* cesium tetrachlorogallate (I41/a, no. 88): r2SCAN+rVV10 atomic volume 32.9 Å^3/atom; vs observed: CsGaCl4 (Pnma): volume 32.73 Å³/atom (diffraction)
* rock-salt thorium monoselenide: PBEsol e-ph-limited resistivity at room temperature, minimised over current direction 12.51 μΩ·cm, electrical resistivity anisotropy ratio (max/min) 1.00, electron-phonon resistivity at 77 K in the Ziman approximation 2.73 μΩ·cm, phonon-limited TCR at room temperature 0.34 % per K, Drude relaxation time at room temperature 12.6 fs, ħω_p (PBEsol) 5.56 eV
* Be2PdRu2 (I4/mmm, no. 139): r2SCAN density 9.50 g/cm^3, E_coh 5.20 eV/atom, DOS(E_F) 0.57 per eV per atom
* In4Na16S7 (Cmmm, no. 65): r2SCAN+rVV10 formation energy -1.01 eV/atom
* RaHgS2 (Cmc21): vdW-DF-cx formation energy -1.17 eV/atom
* Al2ScSi2 (P-3m1, no. 164): r2SCAN atomic volume 18.5 Å^3/atom
* magnesium iodate (P21, no. 4): r2SCAN calculated direct band gap 4.12 eV
* Cu4NaS4 (P-3m1, no. 164): r2SCAN width of the transparency window above the lowest plasmon 0.63 eV, spectral bandwidth of optical hyperbolicity 0.67 eV, chroma in the L*a*b* color space 13, L* 50, a* (CIE 1976 L*a*b*) -4, b* color value (+ yellow, − blue) -12